CuAl (space group Pm-3m, no. 221) by r2SCAN, with independent particles → film's extinction coefficient k at 193 nm 2.13, film's refractive index n at 193 nm 1.03
YWO4 (space group Cmmm, no. 65) by r2SCAN+U → net moment 0.00 μB per atom
Bi4Se2S (space group R-3m, no. 166) by HSE06 with spin-orbit coupling → topological band gap by HSE06 0.00 eV
Sc4TaRu5 (space group P4/mmm, no. 123), (110) facet by r²SCAN → work function 4.15 eV
Rb2CrO3 (space group Cmce, no. 64) by r²SCAN → volume 18.9 Å³ per atom
Sc3Co2Ge3 (space group Cmcm, no. 63), (010) facet by r2SCAN+rVV10 → work function 3.49 eV
beta-Li2TiO3 (space group C2/c, no. 15) by r²SCAN → volume 8.8 Å³ per atom [measured: volume 8.86 Å³/atom (diffraction)]
tetragonal BaO2 (space group I4/mmm), (001) surface by r²SCAN → ionization potential 4.59 eV
chalcopyrite MgSiP2 (space group I-42d, no. 122) by r2SCANh → net moment 0.00 μB per atom
HgIn4P4S (space group Cm, no. 8) by r2SCAN+rVV10 with independent particles and HSE06's gap, where absorption reaches 1 per μm → photon energy at which absorption reaches 1 per μm 1.34 eV
Sc12MgNi6 (space group Im-3) by r²SCAN → shear modulus 24 GPa, Young's modulus 65 GPa
Li4ScPd3 (space group P4mm) by r²SCAN → shear modulus 15 GPa, Young's modulus 40 GPa
Zn5Se4S (space group R3m, no. 160) by Boltzmann equation in r2SCAN → share of the lattice thermal conductivity that is tunnelling between modes at 300 K by the Boltzmann equation in r2SCAN 1.21 %, ratio of the best direction's lattice thermal conductivity to the worst's at 300 K by the Boltzmann equation in r2SCAN 1.17, lattice thermal conductivity in its worst direction at 300 K by the Boltzmann equation in r2SCAN 13.28 W/(m K), mean width of the phonons, as a share of their frequency, at 300 K by the Boltzmann equation in r2SCAN 1.31 %, mean lattice thermal conductivity in r2SCAN at 300 K 14.8 W/(m K)
Bi2MgO6 (space group P42/mnm, no. 136) by r²SCAN → shear modulus 70 GPa, Young's modulus 181 GPa
AsTeSe3 (space group P21/m, no. 11), (10-2) facet by r2SCAN+rVV10 (remark: perhaps lowered by a distortion) → surface energy 0.18 J/m²
LaZrSbO6 (space group P312, no. 149) by r2SCAN, for one domain at 0 K → size of the longitudinal piezoelectric coefficient d along c 0.0 pC/N